Computed values

With HSE06+D3, we obtain for Be₃I₄Br₂ in I4̄2d a calculated minimum direct band gap of 4.96 eV, a crystallographic density Dx of 4.56 g/cc and a formation energy ΔEcp relative to the most competing phases of 12 meV atom⁻¹.

Calculations on SbBrF₂ in Cmc2₁ with HSE06 yield a calculated minimum direct band gap of 4.80 eV and a calculated Eg (with SOC) of 4.55 eV.

Calculations on Cs₂SrCdBiAs in Pmc2₁ with PBE0 yield a calculated minimum direct band gap of 1.23 eV, a crystallographic density Dx of 5.63 g/cc and a formation energy ΔEcp relative to the most competing phases of 98 meV atom⁻¹.

With HSE06, we obtain for NOF3 in R3m a calculated minimum direct band gap of 7.47 eV.

Calculations on GeSi₂Sb in R3̄m with HSE06 yield a calculated minimum direct band gap of 1.26 eV.

Calculations on Sr2Mg2As3 in C2/m with HSE06 yield a calculated minimum direct band gap of 1.10 eV.

Calculations on LiTaIrGa in F4̄3m with HSE06 yield a calculated minimum direct band gap of 2.10 eV and a calculated Eg (with SOC) of 1.39 eV.

Calculations on Ag₂Mg₂CdTe₄ in P3̄m1 with HSE06 yield a calculated minimum direct band gap of 1.57 eV.

Calculations on α-quartz SiO₂ with HSE06 yield a calculated minimum direct band gap of 8.08 eV. Measurements on SiO2 (P42/mnm) find an optical gap of 8.75 eV (single crystal, 290 K, optical absorption threshold).

With HSE06, we obtain for ordered Ga₁.₂₅Al₁.₇₅O₄ in P6₃/mmc a calculated minimum direct band gap of 4.16 eV.

With HSE06, we obtain for Ag₆Cd₃Sb₄Se₉S₃ in R3 a calculated minimum direct band gap of 1.59 eV and a calculated Eg (with SOC) of 1.22 eV.

With HSE06, we obtain for Bi₂Si₂O₇ in Fd3̄m a calculated minimum direct band gap of 4.57 eV, a calculated Eg (with SOC) of 3.36 eV, a crystallographic density Dx of 8.16 g/cc and a formation energy ΔEcp relative to the most competing phases of 355 meV atom⁻¹.